Calculated properties

formula	symmetry	case	theory	remark	result	measured
Cl₆Cs₂InLi	Fm3̄m	-	PET-OMAD-S (machine-learned potential)	-	GH 12.58 GPa; isotropic Young's modulus in the Voigt–Reuss–Hill (VRH) scheme 31.97 GPa; elastic stiffness c11 35.73 GPa; elastic stiffness c12 17.02 GPa; elastic stiffness c44 15.33 GPa; Poisson's ratio (Voigt–Reuss–Hill average) 0.271	-
LiLa2TaO6	P21/c	-	revPBE0	-	GH 53.21 GPa; isotropic Young's modulus in the Voigt–Reuss–Hill (VRH) scheme 135.4 GPa; Poisson's ratio (Voigt–Reuss–Hill average) 0.272; longitudinal sound speed in the polycrystalline material 4.902 km s⁻¹; polycrystalline shear wave velocity 2.744 km s⁻¹; θD from the mean sound velocity 384.8 K	-
Cu₂Ta	Immm	-	PET-OMat-S (machine-learned potential)	doubtful: it relaxed to a cell whose proportions differ from the given one's by over 8%	GH 51.74 GPa; isotropic Young's modulus in the Voigt–Reuss–Hill (VRH) scheme 140.5 GPa; Poisson's ratio (Voigt–Reuss–Hill average) 0.358; longitudinal sound speed in the polycrystalline material 4.380 km s⁻¹; polycrystalline shear wave velocity 2.061 km s⁻¹; θD from the mean sound velocity 286.6 K	-
GaRu₃	Pm3̄m	at the lattice parameters of Fe₃Ga	SevenNet-0 (machine-learned potential)	-	GH 74.16 GPa; isotropic Young's modulus in the Voigt–Reuss–Hill (VRH) scheme 209.8 GPa; elastic stiffness c11 470.6 GPa; elastic stiffness c12 380.7 GPa; elastic stiffness c44 103.7 GPa; Poisson's ratio (Voigt–Reuss–Hill average) 0.415	-
Zn2Cd3S3Te2	R3m	-	DFT-r2SCAN	-	GH 19.37 GPa; isotropic Young's modulus in the Voigt–Reuss–Hill (VRH) scheme 51.91 GPa; elastic stiffness c11 82.96 GPa; elastic stiffness c12 38.83 GPa; elastic stiffness c13 36.18 GPa	-
HfLu₃N₄	Cmmm	-	PET-OMAD-S (machine-learned potential)	-	GH 152.1 GPa; isotropic Young's modulus in the Voigt–Reuss–Hill (VRH) scheme 369.9 GPa; Poisson's ratio (Voigt–Reuss–Hill average) 0.215; longitudinal sound speed in the polycrystalline material 5.717 km s⁻¹; polycrystalline shear wave velocity 3.443 km s⁻¹; θD from the mean sound velocity 491.3 K	-
Mo₃Ti₄	R3̄m	-	SevenNet-0 (machine-learned potential)	-	GH 27.29 GPa; isotropic Young's modulus in the Voigt–Reuss–Hill (VRH) scheme 77.80 GPa; elastic stiffness c11 221.1 GPa; elastic stiffness c12 168.1 GPa; elastic stiffness c13 145.7 GPa; elastic stiffness c33 210.8 GPa	-
AsBaO₃	Fm3̄m	-	SevenNet-l3i5 (machine-learned potential)	-	GH 53.79 GPa; isotropic Young's modulus in the Voigt–Reuss–Hill (VRH) scheme 140.2 GPa; Poisson's ratio (Voigt–Reuss–Hill average) 0.303; longitudinal sound speed in the polycrystalline material 5.499 km s⁻¹; polycrystalline shear wave velocity 2.921 km s⁻¹; θD from the mean sound velocity 406.1 K	-
CoNi₂PtSi₅	P3m1	-	PET-OMat-S (machine-learned potential)	-	GH 30.76 GPa; isotropic Young's modulus in the Voigt–Reuss–Hill (VRH) scheme 86.44 GPa; elastic stiffness c11 194.1 GPa; elastic stiffness c12 137.2 GPa; elastic stiffness c13 129.4 GPa; elastic stiffness c33 184.4 GPa	-
Ru₂Se₆Sr	P3̄1m	-	MACE-MPA-0 (machine-learned potential)	-	GH 23.06 GPa; isotropic Young's modulus in the Voigt–Reuss–Hill (VRH) scheme 61.45 GPa; elastic stiffness c11 107.8 GPa; elastic stiffness c12 70.18 GPa; elastic stiffness c13 34.43 GPa; elastic stiffness c33 77.72 GPa	-
CoSi₂TiZr	I4̄m2	-	SevenNet-l3i5 (machine-learned potential)	-	GH 50.18 GPa; isotropic Young's modulus in the Voigt–Reuss–Hill (VRH) scheme 135.1 GPa; elastic stiffness c11 184.3 GPa; elastic stiffness c12 144.4 GPa; elastic stiffness c13 106.1 GPa; elastic stiffness c33 240.8 GPa	-
FLuO	R3̄m	-	DFT-r2SCAN	-	GH 72.34 GPa; isotropic Young's modulus in the Voigt–Reuss–Hill (VRH) scheme 188.6 GPa; elastic stiffness c11 263.0 GPa; elastic stiffness c12 116.4 GPa; elastic stiffness c13 114.7 GPa	-
SiP	R3m	-	rVV10	-	GH 28.94 GPa; isotropic Young's modulus in the Voigt–Reuss–Hill (VRH) scheme 70.81 GPa; elastic stiffness c11 169.4 GPa; elastic stiffness c12 33.93 GPa; elastic stiffness c13 11.40 GPa	-
As₂TiV	Pmc2₁	at the lattice parameters of VCrAs₂	MACE-MPA-0 (machine-learned potential)	-	GH 73.15 GPa; isotropic Young's modulus in the Voigt–Reuss–Hill (VRH) scheme 195.7 GPa; Poisson's ratio (Voigt–Reuss–Hill average) 0.337; longitudinal sound speed in the polycrystalline material 6.611 km s⁻¹; polycrystalline shear wave velocity 3.275 km s⁻¹; θD from the mean sound velocity 442.4 K	-
SnGe	P21	-	DFT-r2SCAN	-	GH 35.77 GPa; isotropic Young's modulus in the Voigt–Reuss–Hill (VRH) scheme 85.64 GPa; Poisson's ratio (Voigt–Reuss–Hill average) 0.197; estimated Vickers hardness (empirical correlation) 5.402 GPa; longitudinal sound speed in the polycrystalline material 3.933 km s⁻¹	-
Au₂MgS₂Se₂Si	C2	-	PET-MAD-S 1.6 (machine-learned potential)	-	GH 11.90 GPa; isotropic Young's modulus in the Voigt–Reuss–Hill (VRH) scheme 30.74 GPa; Poisson's ratio (Voigt–Reuss–Hill average) 0.291; longitudinal sound speed in the polycrystalline material 2.624 km s⁻¹; polycrystalline shear wave velocity 1.424 km s⁻¹; θD from the mean sound velocity 164.8 K	-
Al₃Cr₄Nb	P4/mmm	-	MACE-MPA-0 (machine-learned potential)	-	GH 76.27 GPa; isotropic Young's modulus in the Voigt–Reuss–Hill (VRH) scheme 191.3 GPa; elastic stiffness c11 229.7 GPa; elastic stiffness c12 102.1 GPa; elastic stiffness c13 81.92 GPa; elastic stiffness c33 187.3 GPa	-
H₄K₂Mg	I4/mmm	-	SevenNet-0 (machine-learned potential)	-	GH 18.77 GPa; isotropic Young's modulus in the Voigt–Reuss–Hill (VRH) scheme 46.35 GPa; elastic stiffness c11 61.66 GPa; elastic stiffness c12 16.74 GPa; elastic stiffness c13 18.77 GPa; elastic stiffness c33 36.99 GPa	-
Cd5Mg2STe6	Cm	-	PET-OMat-S+D3(BJ) (machine-learned potential)	-	GH 12.62 GPa; isotropic Young's modulus in the Voigt–Reuss–Hill (VRH) scheme 34.35 GPa; Poisson's ratio (Voigt–Reuss–Hill average) 0.360; longitudinal sound speed in the polycrystalline material 3.357 km s⁻¹; polycrystalline shear wave velocity 1.568 km s⁻¹; θD from the mean sound velocity 164.7 K	-
CoCuPtSc	Pmmm	-	PET-OMat-S (machine-learned potential)	-	GH 67.21 GPa; isotropic Young's modulus in the Voigt–Reuss–Hill (VRH) scheme 174.8 GPa; Poisson's ratio (Voigt–Reuss–Hill average) 0.300; longitudinal sound speed in the polycrystalline material 4.719 km s⁻¹; polycrystalline shear wave velocity 2.521 km s⁻¹; θD from the mean sound velocity 345.9 K	-
Co₇Ni₂	P3̄1m	-	MEAM (force field)	-	GH 88.04 GPa; isotropic Young's modulus in the Voigt–Reuss–Hill (VRH) scheme 231.3 GPa; elastic stiffness c11 336.6 GPa; elastic stiffness c12 148.3 GPa; elastic stiffness c13 137.9 GPa; elastic stiffness c33 337.6 GPa	-
Ge₂SeSnTe₂	Immm	-	PET-OMat-S (machine-learned potential)	-	GH 20.89 GPa; isotropic Young's modulus in the Voigt–Reuss–Hill (VRH) scheme 54.28 GPa; Poisson's ratio (Voigt–Reuss–Hill average) 0.299; longitudinal sound speed in the polycrystalline material 3.471 km s⁻¹; polycrystalline shear wave velocity 1.858 km s⁻¹; θD from the mean sound velocity 205.0 K	-
C	Fd3̄m	-	DFT-PBEsol	-	GH 527.5 GPa; isotropic Young's modulus in the Voigt–Reuss–Hill (VRH) scheme 1139 GPa; elastic stiffness c11 1071 GPa; elastic stiffness c12 141.2 GPa; elastic stiffness c44 573.9 GPa	shear modulus 530 GPa (diamond), Young's modulus 1140 GPa (single crystal, GHz ultrasonic interferometry), C11 1076 GPa (diamond, single crystal, 298 K, adiabatic), C12 125 GPa (diamond, 300 K), C44 576 GPa (diamond, 300 K)
CS₂	P4₂/mnm	-	DFT (LDA)	-	GH 2.76 GPa; isotropic Young's modulus in the Voigt–Reuss–Hill (VRH) scheme 7.52 GPa; elastic stiffness c11 9.75 GPa; elastic stiffness c12 8.28 GPa; elastic stiffness c13 8.35 GPa	-